Simulation summary

At the DFT-HSE06 level, lithium gallium molybdenum oxide (LiGaMo2O8) [P-1, no. 2] (-2.4% (010) biaxial strain) shows a theoretical VBM–CBM gap of 4.75 eV. At the DFT-PBEsol level, a free-standing 2D crystal of HfO2 (hafnium oxide) shows an E_vac − E_CBM of 3.03 eV. According to DFT-PBEsol, PbSi2Ge3 [P3m1] (+1.5% biaxial strain in the (0001) plane) has a theoretical VBM–CBM gap of 0.00 eV. According to DFT-PBEsol, CoNi intermetallic [P2/m, no. 10] has an E_f of 0.00 eV per atom. According to r2SCAN+D3(BJ), ZrGeO4 (zirconium germanate) [Cmmm, no. 65] has a transverse sound velocity vt of the polycrystalline aggregate of 4.514 km s⁻¹ and a ΘD (elastic) of 673.0 K. According to SevenNet-l3i5 (machine-learned potential), Ge2SiN4 [P21/m, no. 11] (+1.5% (001) biaxial strain) has a volume per atom of 12.2 Å^3/atom. According to PET-OMat-S (machine-learned potential), B2 RuZr [Pm-3m] (on the lattice of CuZr) has a polycrystalline longitudinal sound velocity of 5.656 km s⁻¹, a transverse sound velocity vt of the polycrystalline aggregate of 2.992 km s⁻¹ and a ΘD (elastic) of 384.2 K. According to DFT-PBEsol, yttrium niobium carbide (YNbC2) [R-3m, no. 166] (remark: without LO-TO splitting) has a highest-frequency Γ mode without LO–TO splitting of 659 cm⁻¹. At the PBE+D4 level, demicheleite-(Br) (BiSBr) [Pnma] (+2.4% uniaxial strain along [001]) shows a theoretical minimum direct energy gap of 1.978 eV. As measured, BiSBr (Pnma) has a smallest direct gap of 1.97 eV (nanostructure, diffuse reflectance). According to MACE-MPA-0 (machine-learned potential), magnesium copper oxide (Mg2CuO3) [Immm, no. 71] has a lowest zone-centre optic mode frequency (negative when imaginary) of 156.0 cm⁻¹. At the DFT-PBEsol level, yttrium indium nitride (YIn2N3) [Immm, no. 71] (remark: doubtful) shows a mean electronic dielectric constant ε∞ of 10.04 and a n_avg (long-wavelength limit, mean over directions) of 3.168. According to DFT (LDA), wurtzite aluminum phosphide (under 1.5 GPa pressure) has a theoretical VBM–CBM gap of 1.85 eV. As measured, AlP (F-43m) at ambient pressure has a band gap of 2.45 eV (300 K, indirect). At the DFT-PBEsol level, LuTaSe4 [P-4m2] shows a volume per atom of 23.1 Å^3/atom. According to vdW-DF, Nb2Mo2CN3 [P3m1, no. 156] has a volume per atom of 11.0 Å^3/atom. According to PET-OMat-S (machine-learned potential), cubic Laves phase SrPd2 [Fd-3m, no. 227] has a lowest zone-centre optic mode frequency (negative when imaginary) of 80.15 cm⁻¹. According to PBE+D3, SnTe2 (tin ditelluride) [I-42d, no. 122] has an E_f of -0.07 eV per atom. According to PBE+U, gadolinium palladium carbide (GdPd2C2) [Fddd, no. 70] has a largest on-site spin moment of 6.910 Bohr magnetons. At the DFT-PBEsol level, Cd2SSe [P-4m2] (+1.5% biaxial strain in the (001) plane) (remark: without LO-TO splitting) shows a highest-frequency Γ mode without LO–TO splitting of 250 cm⁻¹. At the DFT-PBE level, Ta2O5 (tantalum pentoxide) [Cmmm, no. 65] (uniaxial [010] strain of +2%, laterally clamped) shows an average distance from each atom to its closest neighbor of 1.961 Å, a shortest Ta–neighbor distance in the first coordination shell of 1.936 Å and a d_max from Ta to its first coordination shell of 2.278 Å. At the PET-MAD-S 1.6+D3(BJ) (machine-learned potential) level, a free-standing 2D crystal of Hf2TeSeS2 (in-plane strain: +1%, biaxial) shows an E_strain of 1.884 meV per atom and a mean in-plane stress (σxx + σyy)/2 (negative in compression) of 0.729 N/m. According to PET-OMat-S (machine-learned potential), Li2Sb2O3Te3 [R3] (-3% uniaxial strain along [0001], other dimensions held) has an E_strain of 4.303 meV per atom and an applied uniaxial stress (σ > 0 for tension) of -1.950 GPa. According to DFT-PBEsol, TaSiC2 [P3m1, no. 156] (+1.2% (0001) biaxial strain) has a DOS near EF (about ±0.4 eV) of 0.281 states/eV per atom, an E_strain of 4.547 meV per atom and an average in-plane stress (σxx + σyy)/2 (tensile > 0) of 5.025 GPa. According to PET-MAD-S 1.6 (machine-learned potential), Ti4ZnGeC2 [P-6m2] (-1% biaxial strain in the (10-10) plane) has a volume per atom of 13.2 Å^3/atom. At the MACE-MPA-0 (machine-learned potential) level, calcium lead niobium oxide (CaPbNb2O6) [Amm2, no. 38] (remark: without LO-TO splitting) shows a highest-frequency Γ mode without LO–TO splitting of 541 cm⁻¹. At the MACE-MPA-0 (machine-learned potential) level, SrNi2Ge2 [I4/mmm] shows a volume per atom of 18.1 Å^3/atom. According to DFT-PBEsol, HfPbSi2O8 [I-4m2, no. 119] has an electron effective mass m* of 0.35 m₀. At the DFT-PBE level, TaMo2 intermetallic [I4/mmm, no. 139] shows a volume per atom of 16.5 Å^3/atom. According to MACE-MPA-0 (machine-learned potential), MnFePtNi intermetallic [Pmmm, no. 47] (-2.4% (001) biaxial strain) has a volume per atom of 12.8 Å^3/atom. According to PET-OMAD-S (machine-learned potential), MgCu2-type lanthanum dialuminide (under 6 GPa pressure) has a lowest zone-centre optic mode frequency (negative when imaginary) of 93.27 cm⁻¹. At the PET-OMat-S (machine-learned potential) level, Mg3Zn intermetallic [Pm-3m, no. 221] shows a volume per atom of 20.2 Å^3/atom. According to DFT-PBEsol, indium gallium aluminum selenide (InGa2AlSe6) [R3, no. 146] (+1.6% (0001) biaxial strain) (remark: doubtful) has a DOS near EF (about ±0.2 eV) of 0.017 states/eV per atom. At the DFT (LDA) level, L12 LiAl3 (uniaxial [111] strain of +1.5%, laterally clamped) (remark: without LO-TO splitting) shows a highest-frequency Γ mode without LO–TO splitting of 378 cm⁻¹.